First-principles data

crystal, space group, system, functional, remark, result, observed
ScBiSe3, P2_1/m, -, HSE12, -, calculated smallest direct gap 2.118 eV, -
In4BP2As3, R3m, -, DFT (r2SCAN), -, mean atomic volume 24.5 Å³ per atom, -
LiScTe2, Pnnm, -, DFT (r2SCAN), -, energy difference ΔE with respect to the P-3m1 ordered configuration 39.54 meV atom⁻¹, -
B2 VRu, Pm-3m, -, PET-OMat-S (machine-learned potential), -, bulk modulus B0 227 GPa, -
NpSi3, P4/mmm, -, MACE-MPA-0 (machine-learned potential), -, mean atomic volume 16.2 Å³ per atom, -
UPt4Cu, F-43m, -, DFT-PBEsol, without LO-TO splitting, highest phonon wavenumber at q = 0 (without LO–TO splitting) 290 cm⁻¹, -
Ta4Ti5, I4/mmm, -, PET-OMAD-S (machine-learned potential), -, lowest zone-center optical phonon frequency (negative if imaginary) -42.30 cm⁻¹, -
Ta7Cu6, R-3m, -, PET-MAD-S 1.6 (machine-learned potential), -, bulk modulus B0 169 GPa, -
Mg2Y2MnS6, C2/m, at the lattice parameters of Mg2Sc2MnS6, hybrid DFT (HSE06), -, calculated band gap Eg 1.97 eV, -
SnSiFe6Ge4, P6/mmm, -, DFT-PBEsol, -, spin polarization near the Fermi level -54.62 %; maximum spin magnetic moment on a single atom 1.278 Bohr magnetons, -
phi-AgIn2, -, [001] axis strained uniaxially by +0.75%, hybrid DFT (HSE06), -, mean atomic volume 22.7 Å³ per atom, unstrained AgIn2 (I4/mcm): volume = 22.17 Å³/atom (diffraction)
AlNi2Cu5, C2/m, -, MGGAC, -, D(E) averaged from about 0.2 eV below to about 0.2 eV above EF 0.375 states/eV per atom, -
BiInSe2, R-3m, -, DFT-PBEsol, -, crystallographic density Dx 7.311 g/cm3; avg. NN distance rNN 2.992 Å; cell parameter a 4.241 Å; lattice parameter c 21.07 Å; average Bi-site bond length (6 nearest neighbors) 2.970 Å, -
Mn3Cu, Pmmn, at the lattice parameters of Ni3Cu, DFT (r2SCAN), doubtful, magnetic moment 0.77 μ_B/atom, -
Rb2ZnSnTe4, I-42m, -, DFT-PBEsol, -, me* 0.30 mₑ, -
Cs3RbOI2, Immm, +1% biaxial strain in the (001) plane, hybrid DFT (HSE06), -, mean atomic volume 47.0 Å³ per atom, -